We ran PET-OMat-S+D3(BJ) (machine-learned potential) on orthorhombic Al5Sb3Te3 in Pmm2, #25 (biaxial ε_∥ = +0.5%, (001) plane) and found that its volume per atom is 30.4 Å³ per atom. We ran PBEsol on Ag6AsPS6 in R3 (at 1 GPa) and found that its volume per atom is 19.7 Å³ per atom. When cubic Ca6Zn2N in Fm-3m, #225 is calculated with BEEF-vdW, the volume per atom is 28.3 Å³ per atom. When C5H3I2N in Fmm2 (at 1 GPa) is calculated with rVV10, the volume per atom is 14.8 Å³ per atom. When C5H3I2N (Fmm2) at ambient pressure is measured, the volume is 16.30 Å³/atom (148 K, diffraction). When VFe2Pt2 in C2/m (-2% uniaxial strain along [010]) is calculated with PBEsol (remark: doubtful), the volume per atom is 13.1 Å³ per atom. When YScGaN3 in Imm2 (at 5 GPa) is calculated with r2SCAN, the volume per atom is 11.7 Å³ per atom. We ran PBEsol on Sr12Si3GeO4 in Pm (+3% uniaxial strain along [001]) and found that its volume per atom is 25.4 Å³ per atom. We ran PET-OMAD-S (machine-learned potential) on rhombohedral CdHg2S2Se in R3m, #160 (biaxial ε_∥ = -1.5%, (0001) plane) and found that its volume per atom is 25.8 Å³ per atom. When orthorhombic SrPb3V2O8 in Amm2, #38 is calculated with SevenNet-0 (machine-learned potential) (remark: doubtful: it relaxed to a cell whose proportions differ from the given one's by over 8%), the volume per atom is 14.3 Å³ per atom. When rhombohedral Ta5CN4 in R-3m, #166 is calculated with MACE-MPA-0 (machine-learned potential), the volume per atom is 11.0 Å³ per atom. When trigonal PbMg2Se2Te in P3m1, #156 is calculated with MACE-MPA-0 (machine-learned potential), the volume per atom is 25.7 Å³ per atom. When CaGa2Te4 in Cccm is calculated with PBEsol, the volume per atom is 30.2 Å³ per atom. When CoPd2 in Immm (spins parallel) is calculated with BEEF-vdW, the volume per atom is 14.4 Å³ per atom. When YFeIrSi2 in I-4m2 (+1% biaxial strain in the (001) plane) is calculated with HISS+SOC, the volume per atom is 15.6 Å³ per atom. When monoclinic LiFeBr2I2 in C2, #5 is calculated with PBEsol, the volume per atom is 33.6 Å³ per atom. We ran r2SCAN+rVV10 on orthorhombic MoP2 in Cmc21, #36 (external pressure of 3 GPa) and found that its volume per atom is 14.4 Å³ per atom. We ran HSE06 on K2SBr3F3 in Fmm2 and found that its volume per atom is 27.5 Å³ per atom. We ran TPSS on HfAg5 in P4/mmm and found that its volume per atom is 17.7 Å³ per atom. When orthorhombic K2Li4SbAs in Pmm2, #25 (biaxial ε_∥ = +0.75%, (001) plane) is calculated with MACE-MPA-0 (machine-learned potential), the volume per atom is 26.0 Å³ per atom. When monoclinic TiAu6Pb in C2/m, #12 is calculated with PET-OMAD-S (machine-learned potential), the volume per atom is 18.5 Å³ per atom. When YIr2P2 in P4/nmm is calculated with rMS-RPBEl, the volume per atom is 16.0 Å³ per atom. We ran rigid-ion Morse (force field) on rhombohedral Sc2O3 in R-3, #148 and found that its volume per atom is 12.4 Å³ per atom. Experimentally, Sc2O3 (Ia-3) has a volume of 11.80 Å³/atom (diffraction). We ran r2SCAN on CaMgO4 in P-1 (P-1 order with 58% unlike pairs) and found that its volume per atom is 11.2 Å³ per atom. We ran r2SCAN on monoclinic Ir2Ni2Ge3Si in Pm, #6 and found that its volume per atom is 14.4 Å³ per atom.